DFT results

Formula	Symmetry	Case	measured	Functional	Remark	Result
hexagonal WReS2Se2	P-6m2, no. 187	under biaxial strain of +0.8% in the (11-20) plane	-	PBE+D3(BJ)	-	unit cell dimension a 3.168 Å; c-axis length 12.74 Å; ρ 8.926 g cm⁻³; mean nearest-neighbor separation 2.473 Å; smallest first-neighbour distance of tungsten 2.410 Å; distance from W to its farthest first-shell neighbor 2.416 Å
orthorhombic Fe2CoPdNi4	Pmmm, no. 47	-	-	PBEsol	-	atomic volume 11.2 Å³/atom
rhombohedral SbBN2	R3m, no. 160	under biaxial strain of -1.6% in the (0001) plane	-	PBEsol	-	out-of-plane strain normal to (0001) 0.237 %
trigonal Zr2InS3	P-3m1, no. 164	under biaxial strain of +0.8% in the (10-10) plane	-	PBE	-	atomic volume 22.3 Å³/atom
tetragonal Fe2Si3	P-4c2, no. 116	under uniaxial strain of -0.75% in the [100] direction	-	PBEsol	doubtful: the gap is so narrow that the bands may be inverted	hole eff. mass (directional harmonic avg.) 0.554 m_e
cubic InB3P4	P-43m, no. 215	-	-	PET-MAD-S 1.6 (machine-learned potential)	-	atomic volume 14.9 Å³/atom
cubic Pd	Im-3m, no. 229	-	Pd (phase not stated): band gap 0 eV (a metal, no gap)	LAK	-	computed bandgap energy 0.00 eV
B2 KBr	-	under an applied pressure of 8 GPa	KBr (Fm-3m): highest zone-centre phonon 115 cm⁻¹ (film, far-infrared transmission)	PBEsol	without LO-TO splitting	maximum zone-center phonon frequency (no LO-TO splitting) 164 1/cm
trigonal LuBiIn2O6	P-3m1, no. 164	-	-	MACE-MPA-0 (machine-learned potential)	-	formation energy -2.13 eV/atom
tetragonal ordered Ge0.25Si0.75	P-4m2, no. 115	-	Ge0.25Si0.75 (diamond-type random alloy, Fd-3m): highest zone-centre phonon 502 cm⁻¹ (film, 300 K, Raman scattering)	PBEsol	without LO-TO splitting	maximum zone-center phonon frequency (no LO-TO splitting) 486 1/cm
CdZnTi2O6	R3	-	-	PBEsol	-	computed minimum direct band gap 3.136 eV
TiV2NbSi8	Pmm2	-	-	PBEsol	-	computed bandgap energy 0.00 eV
monoclinic Pb6OTe5	C2/m, no. 12	(001) in-plane biaxial strain of +2.4%, no out-of-plane cell relaxation	-	GFN1-xTB (tight binding)	-	total energy per atom referenced to zero strain 23.03 meV per atom; average in-plane stress (tensile positive) 5.387 GPa
A15 Cr3Ir	-	-	-	LDA	doubtful	mean density of states in a window of roughly ±0.2 eV centred on E_F 1.414 states/eV per atom
VIr2NiSi4	P4/mmm	-	-	PET-OMat-S (machine-learned potential)	-	lowest zone-center optical phonon frequency (negative if imaginary) 51.70 1/cm
orthorhombic FeNiB	Ima2, no. 46	-	-	PBEsol	-	distance from B to its farthest first-shell neighbor 2.150 Å